Simulation summary

trigonal La2YLuO6 in P3m1, uniaxially strained by +1.5% along [11-20], zero transverse strain / revPBE / theoretical smallest valence-to-conduction band gap at the same k-point: 3.563 eV
W3Sb7 in Im-3m / PBEsol / cell volume per atom: 22 Å³ per atom
SnSi4C5 in R3m, -1.6% uniaxial strain along [0001] / MACE-MPA-0 (machine-learned potential) / cell volume per atom: 12 Å³ per atom
monoclinic ordered Ge0.125Si0.875 in Cm / PBEsol (remark: doubtful) / electron effective mass: 0.26 m_0
orthorhombic ordered Mo0.25W0.75Te2 in Imm2, [001] axis strained uniaxially by -2.25% / r²SCAN / electron effective mass: 0.44 m_0
Nb2Se3Te in P3m1, +2% biaxial strain in the (0001) plane, other dimensions held / PBE+D3(BJ) / average nearest-neighbor distance: 2.641 angstrom / d_min(Nb–first shell): 2.595 angstrom / maximum first-shell Nb–neighbour separation r_max: 2.802 angstrom
orthorhombic KNbO3 / LDA (remark: doubtful: it includes the strain energy of another functional's geometry) / heat of formation: -2.9 eV per atom [measured: formation enthalpy = -1336 kJ/mol (orthorhombic perovskite, powder, 298 K, oxide melt solution calorimetry with thermochemical cycle)]
monoclinic YScAlN3 in Cm / HSE06 / theoretical smallest valence-to-conduction band gap at the same k-point: 1.986 eV